First-principles data

According to GFN1-xTB (tight binding), Ga2InP3 in No. 156 (+0.8% biaxial strain in the (0001) plane) has a V/N of 23.7 Å^3/atom.
At the PBEsol level, CsKNaAs in P-3m1 shows a conduction-band effective mass of 0.12 m₀.
According to PBEsol, AsGe2Hg2N3 in No. 5 has an enthalpy of formation of 0.30 eV/atom.
At the r2SCAN level, InSiTe4TlZn in No. 23 shows a harmonic average of the effective mass of holes over crystal directions of 0.470 m₀ and a largest normal-mode wavenumber at the simulation cell's Brillouin-zone center of 345.8 1/cm.
In experiments on unstrained ZnSe (wurtzite, P63mc), the band gap is 2.8 eV. According to PBEsol+D3(BJ), wurtzite zinc selenide (-4.5% biaxial strain in the (10-10) plane, other dimensions held) has a computed E_g of 1.75 eV.
At the r2SCAN level, Co2HfZnZr in No. 44 shows an enthalpy of formation of -0.27 eV/atom.
According to HSE06, GaLiMoOs in No. 216 has an enthalpy of formation of -0.25 eV/atom.
At the rVV10 level, SnPtS3Se in Cm shows a K_0 of 40 GPa.
According to r2SCAN, MoSi2-type Au2Al in I4/mmm (+1.6% uniaxial strain along [110]) has an average DOS within approximately ±0.2 eV of the Fermi level of 0.231 states/eV per atom, a Fermi-surface average of v_F of 12.15 10⁵ m/s, an energy relative to the unstrained structure of 1.392 meV/atom and an axial stress under uniaxial loading (tensile positive) of 1.581 GPa.
According to PBEsol, Mo3Rh in Pm-3n has a Poisson's ratio ν_H in the Hill approximation of 0.336, a longitudinal sound velocity v_l (polycrystalline) of 6.278 km/s, a transverse sound velocity v_t of the polycrystalline aggregate of 3.124 km/s and an elastic-constant Debye temperature T_D of 423.4 K.
At the PBEsol level, HfRuIrAl in F-43m (remark: without LO-TO splitting) shows a top zone-centre optical mode of 287 1/cm.
When ZnS (F-43m) is measured, the highest zone-centre phonon is 278 cm⁻¹ (at 16 K, by Raman scattering). At the PET-MAD-S 1.6 (machine-learned potential) level, rock-salt zinc sulphide in No. 225 (remark: without LO-TO splitting) shows a top zone-centre optical mode of 101 1/cm.
At the LDA level, Li3LuBr6 in R3 (remark: doubtful: it includes the strain energy of another functional's geometry) shows an enthalpy of formation of -1.92 eV/atom.
At the PBEsol level, TaSi2C3 in I-4m2 shows an enthalpy of formation of 0.08 eV/atom.
According to r²SCANh, zinc-blende aluminum phosphide in No. 216 (-0.5% biaxial strain in the (110) plane) has a V/N of 20.3 Å^3/atom.
At the HSE06 level, PtRhVW in No. 47 (+3% shear strain between [100] and [001]) (remark: without LO-TO splitting) shows a top zone-centre optical mode of 253 1/cm.
At the r²SCAN0 level, PbSe2Sr in No. 12 (on the lattice of SrSnSe2) shows a computed minimum vertical band gap of 2.179 eV.
According to HSE12s, NbSi6W2 in No. 21 has an average DOS within approximately ±0.2 eV of the Fermi level of 0.199 states/eV per atom.
According to rev-vdW-DF2, RhSn2 in No. 225 (-2% biaxial strain in the (001) plane) has a frequency of the lowest Γ-point optical mode (negative values denote imaginary frequencies) of 125.1 1/cm.
According to HSE06, CaCoP2Rh in No. 119 (+4.5% shear strain between [110] and [001]) (remark: doubtful: the cells may differ in a second way, such as a distortion that only some of them made, so their differences needn't come from the stated change) has a net magnetic moment μ of 0.32 Bohr magnetons per atom.
According to vdW-DF-C09, ordered WS1.5Te0.5 in No. 44 has a conduction-band effective mass of 0.41 m₀.
According to PBEsol+D3(BJ), Cd5Mg2Te7 in No. 160 has a conduction-band effective mass of 0.08 m₀.
According to rSCAN, Cu2HfIr in No. 123 has a V/N of 14.5 Å^3/atom.
At the PBEsol level, RbNaI2O6 in Pm shows a frequency of the lowest Γ-point optical mode (negative values denote imaginary frequencies) of -50.23 1/cm, a mean electronic dielectric constant ε_∞ of 3.902 and a long-wavelength refractive index n_∞ averaged over polarisation directions of 1.975.
At the PET-OMAD-S+D3(BJ) (machine-learned potential) level, K2AuAs in Cmcm shows a frequency of the lowest Γ-point optical mode (negative values denote imaginary frequencies) of 52.08 1/cm.
At the mBEEF level, CsKBe2Br6 in Cm (-0.75% biaxial strain in the (100) plane) shows a computed E_g of 5.27 eV.
At the PBEsol level, CdF6Ru in No. 148 shows a C13 of 21.48 GPa, a C33 of 54.43 GPa, a C44 of 24.06 GPa, a highest spin moment of any atom of 1.260 μ_B, a Poisson's ratio ν_H in the Hill approximation of 0.240 and a longitudinal sound velocity v_l (polycrystalline) of 2.867 km/s.
According to SCAN0, BrCl4Cs2ISn in No. 107 has a ΔE_mix vs. I4/mmm Cs2SnCl4Br2 and I4/mmm Cs2SnCl4I2 of 3.320 meV/atom.
According to PBEsol, NaLiBe2P2 in P-3m1 has an enthalpy of formation of -0.50 eV/atom.
At the mBEEF level, C2HfSi in No. 31 (remark: doubtful: it includes the strain energy of another functional's geometry) shows an enthalpy of formation of -0.27 eV/atom.
At the HSE06 level, PdCuGa2 in P4/mmm shows an average DOS within approximately ±0.2 eV of the Fermi level of 0.172 states/eV per atom, a Fermi-surface average of v_F of 13.54 10⁵ m/s, a G_Hill of 21.21 GPa, a Hill-averaged Young's modulus of 60.20 GPa, a C11 of 174.5 GPa and a C12 of 74.00 GPa.
According to HSE06, InRu2Y3 in No. 123 (+2% biaxial strain in the (110) plane) has an average DOS within approximately ±0.2 eV of the Fermi level of 0.431 states/eV per atom, an energy relative to the unstrained structure of 7.212 meV/atom and a direction-averaged in-plane stress σ_ip (positive for tension) of 2.495 GPa.